Computed values

SrZn₂GeSi(1 0 0) surface [I4mm], thickness t = 8.7 Å by r2SCAN+SOC (remark: doubtful: it includes the strain energy of another functional's geometry) => E_surf 0.9 J/m²
InGa₃Al₂N₆ [Pmm2], C_{N} center (site 2 of 4), on 1 of 12 sublattice sites by LDA (remark: doubtful) => total spin magnetic moment of the cell 0.009 μ_B, maximum local spin moment 0.003 μ_B
Y4SbAsSe2 [P2/m], Sn substituting for Sb, 1 in 4 by MS0 (remark: doubtful: it includes the strain energy of another functional's geometry) => ΔE_sub 0.7 eV
Na3BaSr2AsSb2 [Amm2] by WC (remark: doubtful: it includes the strain energy of another functional's geometry) => mixing energy relative to Na₃Ba₃AsSb₂ and Na₃Sr₃AsSb₂ in the P6̄2m structure 1.399 meV per atom
CaY₄Pt₅ [P4/mmm] by PBEsol => lowest zone-center optical phonon frequency (negative if imaginary) 32.96 1/cm
YTaN₂(0 1 0) surface [Pnma], thickness t = 4.8 Å by HSE12s+SOC => calculated band gap 0.0 eV
tetragonal PdO [P42/mmc] by r2SCAN => a-axis lattice constant 3.054 Å, unit cell dimension c 5.367 Å [measured: a = 3.041, c = 5.335 Å (tetragonal, powder, secondary phase in LaFe0.475Co0.475Pd0.05O3 catalyst, XRD Rietveld refinement)]
BeZnTe₂(0 1 0) surface [Cm], thickness t = 10.3 Å by PBEsol+D3(BJ) => VBM depth below vacuum 5.3 eV
ordered BaZr₀.₅Ti₀.₅O₃ [Fm3̄m], In_{Ti} center, on 1 of 4 sublattice sites by BEEF-vdW (remark: doubtful) => calculated widest DOS gap near the Fermi level EF 2.355 eV [measured: undoped BaZr0.5Ti0.5O3 (alloy, Pm-3m): band gap 3.3 eV (diffuse reflectance)]
Cu4Li3 [C2/m] by SG4 => DOS within ~0.4 eV of EF 0.301 states/eV per atom
Sn₂HfSiO₆ [R3] by HSE06 => calculated band gap 2.9 eV
ordered In₀.₅Ga₁.₅NAs(0 1 0) surface [Cm], thickness t = 7.2 Å by HSE06 => calculated Eg (direct) 0.931 eV